Mn (space group R-3m), at 5 GPa | DFT (PBEsol) (remark: without LO-TO splitting) | highest Γ-point phonon frequency: 305 cm⁻¹
HgMoO4 (space group #15), +2.4% strain along [100], no Poisson relaxation | DFT (PBEsol) (remark: without LO-TO splitting) | highest Γ-point phonon frequency: 904 cm⁻¹
In3Te4 (space group #166) | rVV10 (remark: without LO-TO splitting) | highest Γ-point phonon frequency: 138 cm⁻¹
AuCuAsO4 (space group #82) | MACE-MPA-0 (machine-learned potential) (remark: without LO-TO splitting) | highest Γ-point phonon frequency: 688 cm⁻¹
chalcostibite CuSbS2, uniaxial strain ε = +3% along [100] | DFT (PBEsol) (remark: without LO-TO splitting) | highest Γ-point phonon frequency: 337 cm⁻¹ [experiment: CuSbS2 (chalcostibite, Pnma): highest zone-centre phonon = 335 cm⁻¹ (film, Raman)]
half-Heusler HfPtGe (space group #216) | optB88-vdW (remark: without LO-TO splitting) | highest Γ-point phonon frequency: 180 cm⁻¹
RuPt4 (space group #166) | DFT (r2SCAN) (remark: without LO-TO splitting) | highest Γ-point phonon frequency: 217 cm⁻¹
In2Ga3P3O3 (space group #25) | DFT (PBEsol) (remark: without LO-TO splitting) | highest Γ-point phonon frequency: 768 cm⁻¹
BeGaAlSe4 (space group I-4) | B3LYP+SOC (remark: without LO-TO splitting) | highest Γ-point phonon frequency: 460 cm⁻¹
MnIrCoGe (space group #216), at p = 3 GPa | hybrid DFT (HSE06) (remark: without LO-TO splitting) | highest Γ-point phonon frequency: 268 cm⁻¹
BaSnF6 (space group #166), uniaxial strain ε = +1% along [11-20] | DFT (PBEsol) (remark: without LO-TO splitting) | highest Γ-point phonon frequency: 563 cm⁻¹
Zr2GaN (space group #194) | PET-OMAD-S (machine-learned potential) (remark: without LO-TO splitting) | highest Γ-point phonon frequency: 539 cm⁻¹
ordered Sn0.125Ge0.25Si0.625 (space group #25), biaxial ε∥ = -1.2%, (100) plane | DFT (PBEsol) (remark: without LO-TO splitting) | highest Γ-point phonon frequency: 473 cm⁻¹
CuAuSn (space group I4/mmm), +4.5% uniaxial strain along [110], other dimensions held | DFT (r2SCAN) (remark: without LO-TO splitting) | highest Γ-point phonon frequency: 162 cm⁻¹
CuIn5 (space group #123) | DFT (r2SCAN) (remark: without LO-TO splitting) | highest Γ-point phonon frequency: 126 cm⁻¹
ordered BeHg2Te0.5Se2.5 (space group #8) | DFT (PBEsol) (remark: without LO-TO splitting) | highest Γ-point phonon frequency: 492 cm⁻¹
AgSbF6 (space group R-3), at 12 GPa | DFT (r2SCAN) (remark: without LO-TO splitting) | highest Γ-point phonon frequency: 681 cm⁻¹
ordered Rb0.5K0.5Ba0.5Sr0.5I3 (space group #146) | DFT (PBEsol) (remark: without LO-TO splitting) | highest Γ-point phonon frequency: 119 cm⁻¹
LaPt2Mg2 (space group #123) | MACE-MPA-0 (machine-learned potential) (remark: without LO-TO splitting) | highest Γ-point phonon frequency: 319 cm⁻¹
CuBr3 (space group #12) | rVV10 (remark: doubtful: the cells may differ in a second way, such as a distortion that only some of them made, so their differences needn't come from the stated change; without LO-TO splitting) | highest Γ-point phonon frequency: 218 cm⁻¹
MnGa (space group #63), under +1.2% shear between [100] and [010] | DFT (r2SCAN) (remark: without LO-TO splitting) | highest Γ-point phonon frequency: 258 cm⁻¹
BaMoO4 (space group #141) | DFT (r2SCAN) (remark: without LO-TO splitting) | highest Γ-point phonon frequency: 924 cm⁻¹ [experiment: BaMoO4 (I41/a): highest zone-centre phonon = 892 cm⁻¹ (spontaneous Raman)]
AcAgOSe (space group #129) | DFT (PBEsol) (remark: without LO-TO splitting) | highest Γ-point phonon frequency: 417 cm⁻¹
MgCo3Al2 (space group P4/mmm) | PET-OMat-S (machine-learned potential) (remark: without LO-TO splitting) | highest Γ-point phonon frequency: 381 cm⁻¹